DFT results

compound & symmetry & case & functional & calculated band gap E_g [eV] & experimental value \\
\hline
MgCdZnO3 (magnesium cadmium zinc oxide) & Cm & at 12 GPa & LAK & 1.64 & - \\
hafnium silicate & Cmmm & at 5 GPa & GW (G₀W₀@PBE) & 3.82 & HfSiO4 (amorphous) at ambient pressure: band gap 6.0 eV \\
ReSSe & P-3m1 & -1% biaxial strain in the (0001) plane & r2SCAN+rVV10 & 0.00 & unstrained ReSSe (alloy, P-1): optical gap 1.39 eV (exciton peak in optical absorption) \\
KCNSe & Pbcm & - & LAK & 4.09 & - \\
monoclinic ZrO2 & P21/c & -1% biaxial strain in the (001) plane & GGA-PBE & 3.59 & unstrained ZrO2 (P21/c): band gap 5.5 eV \\
InYB2N4 & Cm & at 5 GPa & HSE06@PBE & 1.89 & - \\
marcasite-type osmium diphosphide & - & +2% uniaxial strain along [100], other dimensions held & HSE06 & 1.45 & OsP2 (Pnnm): optical gap 1.2 eV (at 300 K, by optical reflectance, on a polycrystal) \\
Nb2Mo2Se5Te3 & Pm & +0.8% uniaxial strain along [001] & PBE+D3(BJ) & 0.00 & - \\
δ′-NbN & P63/mmc & +2% uniaxial strain along [0001], other dimensions held & optB88-vdW & 0.00 & unstrained NbN (Fm-3m): band gap 0 eV (a metal, no gap) \\
Cd6ZnS7 & I-4m2 & -3% biaxial strain in the (110) plane, other dimensions held & GGA-PBE & 1.65 & - \\
Co6TiGe3Si3 & P-6m2 & - & GGA-PBEsol & 0.00 & - \\
NbTa2AsO10 & Amm2 & +1.5% biaxial strain in the (001) plane & HSE06@PBE & 4.74 & - \\